Task: estimate the DFT (LDA) result for CsCl-type CaTl [Pm-3m].
Answer: volume 26.5 A^3/atom
When it is measured, the volume is 28.47 Å³/atom (diffraction).

Q: What does DFT-PBEsol give for ordered GaP0.5As0.5 [P3m1]?
A: The volume is 21.3 A^3/atom.

Task: estimate the DFT-PBEsol result for SiO2 [C2] (uniaxial ε_[010] = -3%, ε⊥ = 0).
Answer: average nearest-neighbour interatomic distance 1.617 Å, minimum distance from O to its nearest neighbors 1.606 Å and largest O–ligand distance in the first coordination shell 1.637 Å

Q: What does GLLB-SC give for Ge4S2SeTe [Pm] (under biaxial strain of +2% in the (001) plane)?
A: The effective mass of electrons is 0.27 m₀.

Task: estimate the r2SCAN+rVV10 result for rock-salt GeSe [Fm-3m] (remark: doubtful: it includes the strain energy of another functional's geometry).
Answer: E_form -0.14 eV/atom
Experiment gives GeSe (Pnma) a formation enthalpy of -0.261 eV/atom (298.15 K, fluorine combustion calorimetry).

Q: What does DFT (LDA) give for Cs2Ba2Cl5Br [Cmmm]?
A: The effective mass of electrons is 0.40 m₀.

Q: What does DFT-PBE give for Sb [Pm-3m] (at 1 GPa)?
A: The volume is 29.5 A^3/atom.
Experiment gives Sb (Pm-3m) at ambient pressure a volume of 31.55 Å³/atom (diffraction).

Q: What does DFT-PBEsol give for Ga2AlAs3 [P3m1] (+2.4% (0001) biaxial strain, out-of-plane dimension fixed)?
A: The calculated electronic band gap is 0.26 eV.

Q: What does DFT (LDA) give for CoNi3 [P63/mmc]?
A: The magnetic moment is 0.88 μB/atom.
As measured, CoNi3 (alloy, Fm-3m) has a saturation moment per atom of 0.9625 μB (magnetic induction).

Q: What does DFT (r2SCAN) give for SnSi2CGe2 [Cm] (+2.4% (001) biaxial strain, out-of-plane dimension fixed)?
A: The calculated electronic band gap is 0.00 eV.

Task: estimate the DFT-PBEsol result for CrW2CN2 [Imm2] (lattice fixed to that of CrNb2CN2).
Answer: density of states within about 0.2 eV of the Fermi energy 0.511 states/eV per atom, near-EF spin polarization 26.19 % and maximum atom-resolved spin moment 2.360 μ_B

Q: What does PET-OMat-S (machine-learned potential) give for Ti2V2Si3Pd [Pmmm]?
A: The E_form is -0.48 eV/atom.

Task: estimate the PBEsol+D3(BJ) result for InGa2AlO6 [Cm].
Answer: E_form -2.22 eV/atom

Q: What does PET-OMAD-S (machine-learned potential) give for VOF3 [P21/c] (remark: doubtful: it includes the strain energy of another functional's geometry)?
A: The energy difference ΔE with respect to the Pnc2 phase is -74.65 meV/atom.

Q: What does GLLB-SC give for Sb2Se3 [Pnma] (+1.5% [010] uniaxial strain)?
A: The directional harmonic mean hole mass ⟨1/mh*⟩⁻¹ is 0.471 m₀.

Q: What does DFT (LDA) give for Ge2InBiTe5 [P-3m1]?
A: The volume is 28.8 A^3/atom.